At the r2SCAN+D4 level, rock salt baria (biaxial ε∥ = -2.4%, (001) plane) shows a volume per atom of 20 Å³ per atom.
According to Stillinger-Weber (force field), Cd₃S₂Te in Imm2 has a volume per atom of 28 Å³ per atom.
At the AM05 level, AlGaZn₂Li in I-4m2 shows a volume per atom of 17 Å³ per atom.
At the LDA level, InIrZrMg in F-43m shows a volume per atom of 17 Å³ per atom.
At the PBEsol level, PbCl2-type strontium difluoride shows a volume per atom of 15 Å³ per atom. When SrF2 (Fm-3m) is measured, the volume is 16.26 Å³/atom (diffraction).
According to LDA+SOC, B1 barium monoselenide has a volume per atom of 34 Å³ per atom. In the lab, it shows a volume of 35.94 Å³/atom (diffraction).
According to GFN1-xTB (tight binding), In₅PAs₃Sb in Imm2 has a volume per atom of 29 Å³ per atom.
According to MS-PBEl, BaAgSb in P-6m2 has a volume per atom of 32 Å³ per atom. Experimentally, BaAgSb (P63/mmc) has a volume of 30.99 Å³/atom (diffraction).
At the BEEF-vdW level, Ti₄SbN₂S in P-6m2 shows a volume per atom of 14 Å³ per atom.
At the HSE06 level, InI in Cmcm shows a volume per atom of 39 Å³ per atom. In experiments on it, the volume is 37.35 Å³/atom (diffraction).
According to PBEsol, Cu₂PtMn in I4/mmm (uniaxial strain ∥ [110]: +1.5%) has a volume per atom of 13 Å³ per atom.
According to PET-OMat-S (machine-learned potential), Pr2CuNi3B4 in C222 has a volume per atom of 13 Å³ per atom.
At the r2SCAN level, Cs2RuCl6 in Fm-3m shows a volume per atom of 30 Å³ per atom.
At the LDA level, ZnIrLa in P-6m2 shows a volume per atom of 21 Å³ per atom.
According to PET-OMAD-S+D3(BJ) (machine-learned potential), PCl3 in P-1 has a volume per atom of 25 Å³ per atom.
According to SOGGA11, InAg₂ in C2/c has a volume per atom of 20 Å³ per atom.
At the rVV10 level, TiSn₂S₂Se₄ in P-3m1 shows a volume per atom of 25 Å³ per atom.
At the LDA level, AgMgY₄ in P4/mmm shows a volume per atom of 26 Å³ per atom.
At the HSE06+D3 level, ScSeCl in Pmmn shows a volume per atom of 25 Å³ per atom.
At the MACE-MPA-0 (machine-learned potential) level, ZnHg₃MgTe₅ in R3m (uniaxial strain ∥ [11-20]: +2.4%) shows a volume per atom of 35 Å³ per atom.
At the r2SCAN level, NaTlTeBr₄Cl₂ in C2 shows a volume per atom of 35 Å³ per atom.
At the mBEEF level, C54 Al₂Ru (uniaxial strain ∥ [010]: +0.75%) shows a volume per atom of 14 Å³ per atom.
According to PBEsol, InGaAl2P4 in Cm (-4.5% biaxial strain in the (001) plane) has a volume per atom of 20 Å³ per atom.
At the HSE06 level, ScCo2Sn in Fm-3m (remark: doubtful) shows a volume per atom of 16 Å³ per atom. When ScCo2Sn (Fm-3m) is measured, the volume is 14.81 Å³/atom (diffraction).